With LDA, we obtain for Pb5ZnS5Se in P2 a volume of 24.5 Å³ per atom. With PET-OMat-S (machine-learned potential), we obtain for ferrosoferric oxide (Fe3O4) in Fd-3m (remark: not the ground state) a volume of 11.4 Å³ per atom. When Fe3O4 (Fd-3m) is measured, the volume is 10.58 Å³/atom (293 K, diffraction). With PBE, we obtain for BFO (BiFeO3) in R3m a volume of 13.3 Å³ per atom. Measurements on BiFeO3 (R3c) find a volume of 12.47 Å³/atom (295 K, diffraction). Calculations on MgZn5O6 in R3 ((0001)-plane biaxial strain: +2%) with MACE-MPA-0 (machine-learned potential) yield a volume of 12.6 Å³ per atom. Calculations on rock-salt GeSe in Fm-3m with PET-OMAD-S (machine-learned potential) yield a volume of 21.5 Å³ per atom. Experimentally, GeSe (Pnma) has a volume of 22.57 Å³/atom (diffraction). Calculations on BaTaIr6Si4 in P6/mmm with PET-OMat-S (machine-learned potential) yield a volume of 16.6 Å³ per atom. With PET-MAD-S 1.6 (machine-learned potential), we obtain for K2GaBO4 in F-43m a volume of 13.4 Å³ per atom. Calculations on AlB2-type hafnium diboride in P6/mmm with LDA yield a volume of 9.5 Å³ per atom. In the lab, HfB2 (P6/mmm) shows a volume of 9.90 Å³/atom (diffraction). With PBEsol, we obtain for LaTaN2O in Fmmm (uniaxial strain ε = +1% along [010]) a volume of 13.0 Å³ per atom. With LDA, we obtain for AlB2-type ScB2 in P6/mmm (at 6 GPa) a volume of 9.3 Å³ per atom. Experiment gives ScB2 (P6/mmm) at ambient pressure a volume of 10.08 Å³/atom (diffraction). With PET-OMAD-S (machine-learned potential), we obtain for NbWMo2 in Pm ((001)-plane biaxial strain: -1.5%) a volume of 15.7 Å³ per atom. Calculations on Bi3SbTe6 in R3m with PET-OMat-S+D3(BJ) (machine-learned potential) yield a volume of 33.4 Å³ per atom.